Computed values

Measurements on Ca2Pt3O8 (R-3m) find a = 6.196, c = 15.404 Å (diffraction). With DFT (LDA), we obtain for rhombohedral Ca2Pt3O8 in R-3m, no. 166 a cell length a of 6.192 angstrom and a lattice parameter c of 15.02 angstrom. With DFT-PBE, we obtain for the N_{O} defect (site 2 of 3) in orthorhombic MgZn2O3 in Cmc21, no. 36 (4.17% N) a cell length a of 3.304 angstrom, a unit cell dimension b of 17.08 angstrom, a lattice parameter c of 5.230 angstrom, a mean dopant–neighbour distance over the 4 closest atoms of 2.003 angstrom and an atomic volume change ΔΩ/Ω0 of 0.200 %. As measured, NiFe (tetrataenite, P4/mmm) has a density of 8.28 g/cm³. With DFT-PBE, we obtain for rhombohedral NiFe in R-3m, no. 166 a cell length a of 2.515 angstrom, a lattice parameter c of 12.40 angstrom, a calculated density of 8.402 g/cm³, a mean nearest-neighbor separation of 2.515 angstrom and a min. internuclear distance of 2.515 angstrom. Calculations on the Cd_{Cu} defect in hexagonal SrCuP in P63/mmc, no. 194 (25% Cd) with DFT-r2SCAN yield a cell length a of 4.176 angstrom, a lattice parameter c of 8.737 angstrom, a mean dopant–neighbour distance over the 3 closest atoms of 2.411 angstrom and an atomic volume change ΔΩ/Ω0 of 6.090 %. Calculations on a film with its surfaces parallel to the (111) planes of ScPt3 (about 9 Å thick) with DFT-PBE yield a cell length a of 5.661 angstrom, a mean nearest-neighbor separation of 2.784 angstrom and a distance between the outermost atomic planes of 6.967 angstrom. Calculations on the Se_{Cl} defect (next to 2 Li and 4 Na) in tetragonal Na4Li2MnCl8 in I4/mmm, no. 139 (1 in 16) with DFT-PBE yield a cell length a of 7.903 angstrom, a lattice parameter c of 11.07 angstrom, a mean dopant–neighbour distance over the 6 closest atoms of 2.782 angstrom and an atomic volume change ΔΩ/Ω0 of 1.999 %. Calculations on weberite-type La3TaO7 in Cmcm with DFT-r2SCAN yield a cell length a of 11.19 angstrom, a unit cell dimension b of 7.577 angstrom, a lattice parameter c of 7.776 angstrom, a calculated density of 7.149 g/cm³, a mean nearest-neighbor separation of 2.161 angstrom and an average distance d_avg from La to the 4 nearest atoms of 2.422 angstrom. With PBE+D3(BJ), we obtain for the Ge_{Ga} defect (site 2 of 2) in trigonal ordered In0.75Ga0.25Te0.25Se0.75 in P3m1, no. 156 (25% Ge) a cell length a of 4.067 angstrom, a lattice parameter c of 33.32 angstrom, a mean dopant–neighbour distance over the 4 closest atoms of 2.574 angstrom and an atomic volume change ΔΩ/Ω0 of 0.742 %. With DFT-PBE, we obtain for the Bi_{Ca} defect in tetragonal CaMgF4 in P4/mmm, no. 123 (1 in 4) a cell length a of 3.712 angstrom, a lattice parameter c of 5.519 angstrom, a mean dopant–neighbour distance over the 8 closest atoms of 2.492 angstrom and an atomic volume change ΔΩ/Ω0 of 4.098 %. Calculations on monoclinic CdMnTi2O6 in Pc, no. 7 with DFT-PBEsol (remark: not the ground state) yield a cell length a of 5.192 angstrom, a unit cell dimension b of 5.353 angstrom and a lattice parameter c of 9.184 angstrom. With DFT-r2SCAN, we obtain for Hg2SeTe in R3m a cell length a of 4.515 angstrom and a lattice parameter c of 22.15 angstrom. With DFT-PBEsol, we obtain for Bi substituting for Te in Cd2SeTe in P3m1 (1 in 9) a cell length a of 4.428 angstrom, a lattice parameter c of 7.364 angstrom, a mean dopant–neighbour distance over the 4 closest atoms of 2.824 angstrom and an atomic volume change ΔΩ/Ω0 of 0.299 %. Calculations on the Cd_{Cu} defect in hexagonal CuInS2 in P63/mmc, no. 194 (1 in 8) with DFT-PBE yield a cell length a of 3.961 angstrom, a lattice parameter c of 14.19 angstrom, a mean dopant–neighbour distance over the 2 closest atoms of 2.332 angstrom and an atomic volume change ΔΩ/Ω0 of 2.139 %. Calculations on the Cd_{In} defect in tetragonal InLiO in P4/mmm, no. 123 (under -1.5% of biaxial strain in the (001) plane (on the ordered crystal's own axes), 1 in 8) with DFT-PBEsol yield a cell length a of 2.938 angstrom, a lattice parameter c of 4.482 angstrom, a mean dopant–neighbour distance over the 2 closest atoms of 2.359 angstrom and an atomic volume change ΔΩ/Ω0 of 0.222 %. With DFT-PBE, we obtain for zinc-blende SiGe in F-43m a cell length a of 5.613 angstrom, a calculated density of 3.784 g/cm³, a mean nearest-neighbor separation of 2.430 angstrom and an average distance d_avg from Ge to the 4 nearest atoms of 2.430 angstrom. Calculations on Cd2Zn2Se3Te in Pmm2 with DFT-PBE yield a cell length a of 4.266 angstrom, a unit cell dimension b of 8.583 angstrom and a lattice parameter c of 6.110 angstrom. With DFT-r2SCAN, we obtain for the Al_{Si} defect (site 3 of 3) in trigonal ordered Sn0.25Ge0.375Si0.375 in P3m1, no. 156 (16.7% Al) a cell length a of 4.086 angstrom, a lattice parameter c of 13.71 angstrom, a mean dopant–neighbour distance over the 4 closest atoms of 2.611 angstrom and an atomic volume change ΔΩ/Ω0 of 0.833 %. With DFT-r2SCAN, we obtain for Al5GaNP2As3 in Cm a cell length a of 14.14 angstrom, a unit cell dimension b of 3.842 angstrom and a lattice parameter c of 9.076 angstrom. With rev-vdW-DF2, we obtain for SiMoN2H4 in Amm2 a cell length a of 6.042 angstrom, a unit cell dimension b of 9.110 angstrom, a lattice parameter c of 3.176 angstrom, a calculated density of 2.965 g/cm³, a mean nearest-neighbor separation of 1.641 angstrom and an average interlayer distance d of 4.555 angstrom. With DFT-PBE, we obtain for trigonal Mg6SeTe5 in P3m1, no. 156 a cell length a of 4.549 angstrom and a lattice parameter c of 22.18 angstrom. Calculations on AgAlSSe in Cc with DFT-PBE yield a cell length a of 8.317 angstrom, a unit cell dimension b of 8.329 angstrom, a lattice parameter c of 6.752 angstrom, a calculated density of 4.371 g/cm³, a mean nearest-neighbor separation of 2.385 angstrom and a β angle of the conventional unit cell of 127.0 °. With DFT-PBEsol, we obtain for a vanadium atom occupying a tungsten lattice site in α-WO3 in P4/ncc, no. 130 (1 in 8) (remark: doubtful: the cells may differ in a second way, such as a distortion that only some of them made, so their differences needn't come from the stated change) a cell length a of 5.370 angstrom, a lattice parameter c of 7.618 angstrom, a mean dopant–neighbour distance over the 5 closest atoms of 1.853 angstrom and an atomic volume change ΔΩ/Ω0 of 1.005 %. With DFT-PBE, we obtain for the S_{N} defect (site 5 of 6) in monoclinic Ga2AlN3 in Cm, no. 8 (8.33% S) a cell length a of 12.03 angstrom, a unit cell dimension b of 3.244 angstrom, a lattice parameter c of 7.735 angstrom, a mean dopant–neighbour distance over the 4 closest atoms of 2.296 angstrom and an atomic volume change ΔΩ/Ω0 of 6.541 %. With DFT-PBE, we obtain for tetragonal NbW2Mo2 in I4mm, no. 107 a cell length a of 3.189 angstrom and a lattice parameter c of 16.03 angstrom.